Computed values

r2SCAN+rVV10 predicts that TiCuPt (P63/mmc) has a density of states within about 0.2 eV of the Fermi energy of 0.714 states/eV per atom.

DFT-r2SCAN gives Rh4As4Te3S (Cm, No. 8) a calculated density of 7.908 g cm⁻³, a mean nearest-neighbor separation of 2.491 angstrom, a unit cell dimension a of 10.03 angstrom, a lattice parameter b of 7.693 angstrom, a length of lattice vector c of 7.860 angstrom and a conventional unit-cell parameter β of 128.8 deg.

DFT-HSE06 predicts that Cu2SnSiO6 (Pmm2, No. 25) (+2.25% [100]/[010] shear strain) (remark: not the ground state; without LO-TO splitting) has a maximum zone-center phonon frequency (no LO-TO splitting) of 1007 cm⁻¹.

DFT-HSE06 predicts that Rb2ThCl4IBr (Cm) (remark: without LO-TO splitting) has a maximum zone-center phonon frequency (no LO-TO splitting) of 289 cm⁻¹.

HISS+SOC predicts that Sc2HfInC (P4/mmm, No. 123) (remark: without LO-TO splitting) has a maximum zone-center phonon frequency (no LO-TO splitting) of 567 cm⁻¹.

HISS gives AgZn2AlO4 (I-42m, No. 121) an atomic volume of 12.0 Å^3/atom.

AM05 predicts that ordered Sn0.5Ge0.3Si0.2 (R3m, No. 160) has a density of states within about 0.2 eV of the Fermi energy of 0.137 states/eV per atom.

DFT-r2SCAN gives CuAg (P-6m2, No. 187) (with the lattice vectors of PdAg) (remark: without LO-TO splitting) a maximum zone-center phonon frequency (no LO-TO splitting) of 144 cm⁻¹.

DFT-r2SCAN gives CaMgAl (P4/nmm, No. 129) (pressure: 2 GPa) (remark: doubtful) a density of states within about 0.2 eV of the Fermi energy of 0.368 states/eV per atom.

HSE06+D3 gives 1T-PtS2 (P-3m1) (+2.25% shear strain between [1-100] and [0001]) a min. optical phonon freq. at Γ (imag. as negative) of 325.9 cm⁻¹.

DFT-HSE06 gives LaAuSe2 (Pnnm, No. 58) ((010) plane strained biaxially by -4.5%, remaining dimensions unchanged) a mean nearest-neighbor separation of 2.569 angstrom, a shortest La–neighbor distance in the first coordination shell of 2.953 angstrom and a largest La–ligand distance in the first coordination shell of 2.964 angstrom.

DFT-PBEsol predicts that MgMoN2 (P63/mmc) (+2.4% biaxial strain in the (11-20) plane, other dimensions held) has a min. optical phonon freq. at Γ (imag. as negative) of 106.8 cm⁻¹.

rVV10 predicts that 1T-niobium(IV) telluride (remark: without LO-TO splitting) has a maximum zone-center phonon frequency (no LO-TO splitting) of 244 cm⁻¹. When NbTe2 (monoclinic distorted 1T, C2/m) is measured, the highest zone-centre phonon is 254.1 cm⁻¹ (Raman spectroscopy).

DFT-r2SCAN gives In3Al2P3Sb2 (R3m, No. 160) (+0.75% [11-20]/[0001] shear strain) (remark: without LO-TO splitting) a maximum zone-center phonon frequency (no LO-TO splitting) of 428 cm⁻¹.

DFT-r2SCAN gives TiRu2Al3 (P4/mmm, No. 123) (with the lattice vectors of TiCo2Al3) an electrical resistivity at 300 K of 14.0 μΩ-cm.

DFT-r2SCAN gives CaBi2ZrO6 (R-3, No. 148) (remark: doubtful) a harmonic mean of the directional hole effective masses of 1.425 m_0.